Simulation summary

## C [R-3m], +3.6% shear strain between [1-100] and [0001]
LDA results
calculated band gap E_g: 0.00 eV
expt.: unstrained C (diamond, Fd-3m): band gap 5.5 eV

## tetragonal Cu6YSb [P4/mmm]
HISS results
calculated band gap E_g: 0.00 eV

## cubic Na2KAs [Fm-3m]
GW (G0W0 from PBE) results
calculated band gap E_g: 1.17 eV

## Al5PAsSb3 [Imm2], at 2 GPa
MS0 results
calculated band gap E_g: 1.36 eV

## tetragonal BeCs2O2 [I4/mmm]
HSEsol results
calculated band gap E_g: 4.20 eV

## orthorhombic SiSnO4 [Cmmm]
mBJ results
calculated band gap E_g: 3.94 eV

## TaMoZn4 [F-43m], on the lattice of ZrMoZn4
PBEsol results
calculated band gap E_g: 0.00 eV

## trirutile-type magnesium ditantalate, -0.8% uniaxial strain parallel to [110]
HSE06 results
calculated band gap E_g: 4.48 eV
expt.: unstrained MgTa2O6 (P42/mnm): band gap 4.28 eV (absorption edge in optical transmission)

## MgAu2ZnIn [P3m1]
r2SCAN results
calculated band gap E_g: 0.00 eV

## tetragonal SnGaInCdAs4 [I-4]
evGW0@r2SCAN results
calculated band gap E_g: 0.49 eV

## SnSe2 [P-4m2]
r2SCAN+D3(BJ) results
calculated band gap E_g: 0.73 eV
expt.: SnSe2 (P-3m1): band gap 1.31 eV (indirect absorption edge at 5-300 K)

## monoclinic RuLu2LiO6 [P2_1/c], -1.6% uniaxial strain parallel to [010]
PBEsol results
remark: doubtful: the gap is so narrow that the bands may be crossed or inverted
calculated band gap E_g: 0.07 eV

## HfSiO4 [I41/amd], -3% biaxial strain in the (001) plane
HSE06 results
calculated band gap E_g: 7.33 eV
expt.: unstrained HfSiO4 (amorphous): band gap 6.0 eV

## tetragonal SiGe3 [I-42d]
HSE06 results
calculated band gap E_g: 1.06 eV

## cubic HgTe (mercuric telluride) [F-43m], (001)-plane biaxial strain: -1.2%
LAK results
calculated band gap E_g: 0.00 eV
expt.: unstrained HgTe (F-43m): band gap 0.0 eV (300 K)

## tetragonal Mo2CaO4 [I4_1/amd], +3.6% uniaxial strain parallel to [100]
r2SCANh results
calculated band gap E_g: 1.80 eV

## cubic CoCs2Cl6 [Fm-3m]
LDA+U results
remark: doubtful: the cells may be in different spin or electronic states, so their differences needn't come from the stated change
calculated band gap E_g: 0.00 eV

## GaAl3N2Sb2 [P-4m2]
HSE06 results
calculated band gap E_g: 0.00 eV

## cubic CaIn2O4 (calcium indium oxide) [Fd-3m]
DSH+SOC results
calculated band gap E_g: 4.90 eV
expt.: CaIn2O4 (orthorhombic, Pnma): band gap 3.88 eV (powder, diffuse reflectance)

## tetragonal AlAgSiS4 [I-4], (001)-plane biaxial strain: +0.5%
M06-HF results
calculated band gap E_g: 9.01 eV

## orthorhombic AlCsSeS [Ama2], uniaxial [001] strain of +1%, laterally clamped
HSE06 results
calculated band gap E_g: 3.88 eV

## trigonal TiSn4S4Se6 [P3m1]
CAM-B3LYP results
calculated band gap E_g: 3.56 eV

## tetragonal Al2In3P5 [I-4m2], (001)-plane biaxial strain: -1%
HSE06 results
calculated band gap E_g: 2.09 eV
expt.: Al2In3P5 (alloy, P63mc): band gap 2.23 eV (nanostructure, 300 K, photoluminescence)

## triclinic BiMgSbF12 [P1], (001)-plane biaxial strain: +3%
HSE12 results
calculated band gap E_g: 5.61 eV

## monoclinic HgCdMg2Se4 [Pm], (100)-plane biaxial strain: +0.5%
LDA results
calculated band gap E_g: 0.71 eV

## rhombohedral AuBa2As [R3m]
HSE06 results
calculated band gap E_g: 1.11 eV

## L13 CuPt3
HISS+SOC results
calculated band gap E_g: 0.00 eV

## rhombohedral CsOsF6 (caesium hexafluoroosmate(V)) [R-3m]
LDA+U results
calculated band gap E_g: 0.95 eV

## rhombohedral LiN3 (lithium azide) [R-3m]
r2SCAN results
calculated band gap E_g: 4.02 eV

## Ti4MoWC4 [Pm], +1.5% biaxial strain in the (001) plane, other dimensions held
optB86b-vdW results
calculated band gap E_g: 0.00 eV

## monoclinic Sn2Cu2Sr [C2/m]
HSE06 results
calculated band gap E_g: 0.00 eV

## tetragonal AlGaBeSe4 [I-4], (001)-plane biaxial strain: +0.8%
r2SCAN+D3(BJ) results
calculated band gap E_g: 2.34 eV